Calculated properties

crystal  symmetry  case  theory  remark  V/N [Å3/atom]  experiment
HfZr2SiO8  C222  -  DFT (r2SCAN)  -  12.6  -
monoclinic HfO2  -  +0.75% biaxial strain parallel to (001)  PET-MAD-S 1.6+D3(BJ) (machine-learned potential)  -  11.6  unstrained HfO2 (P21/c): volume = 11.53 Å³/atom (diffraction)
MgCdZn2O4  P3m1  P3m1 order with 40% unlike pairs  MACE-MPA-0 (machine-learned potential)  -  13.4  -
NaNdZr2O6  Fm-3m  under 10 GPa  DFT (PBE)  -  13.4  -
Sc2AlGaN4  P3m1  uniaxially strained by -3.6% along [1-100]  DFT (PBEsol)  -  12.4  -
HfCr2  Fd-3m  -  DFT (PBE)  -  14.9  -
Pt  -  -  PW91  -  15.8  volume = 15.09 Å³/atom (diffraction)
wurtzite AlAs  P6_3mc  -  PET-OMat-S (machine-learned potential)  -  23.6  AlAs (F-43m): volume = 22.67 Å³/atom (diffraction)
CuZr  Cm  -2.4% biaxial strain in the (100) plane  EAM (force field)  doubtful: it relaxed to a cell whose proportions differ from the given one's by over 8%  17.8  -
Na3Li3CdBr8  C2/m  -0.75% biaxial strain parallel to (100)  DFT (PBEsol)  -  24.4  -
β-InSe  -  -3% biaxial strain parallel to (0001)  r2SCAN+D3(BJ)-ATM  -  28.6  -
Li2TaNbO6  P4/m  under 1.5 GPa  MACE-MPA-0 (machine-learned potential)  -  11.6  -
AlN  Fm-3m  uniaxially strained by +1% along [111]  MEAM (force field)  -  8.6  unstrained AlN (P63mc): volume = 10.43 Å³/atom (diffraction)
Al4Sb3P  P-43m  -  DFT (PBE)  -  27.6  -
Al  Fm-3m  -  SevenNet-l3i5 (machine-learned potential)  -  16.5  volume = 16.41 Å³/atom (diffraction)
GeSiO4  Cc  -1.6% biaxial strain parallel to (001)  MACE-MPA-0 (machine-learned potential)  -  16.0  -
WNbO4  Cmmm  uniaxially strained by -1% along [010]  DFT-LDA  -  11.1  -
Li2PdAl  F-43m  -  optB88-vdW  -  14.1  volume = 13.72 Å³/atom (diffraction)
K2MnF4  I4/mmm  +0.5% biaxial strain in the (001) plane  DFT (PBEsol)  -  16.3  -
NbTiCSi  P4/mmm  at 1.5 GPa  PET-MAD-S 1.6 (machine-learned potential)  -  13.5  -
GeTaCSn  Pmm2  -  DFT (PBE)  -  20.0  -
CaCNSb  R3m  at 0.5 GPa  MACE-MPA-0 (machine-learned potential)  -  21.6  -
TaMnFe  Amm2  -3% uniaxial strain along [100]  PET-OMat-S (machine-learned potential)  -  12.8  -
Pd4SiGe3  I4mm  uniaxially strained by -1.6% along [100]  WC  -  15.1  -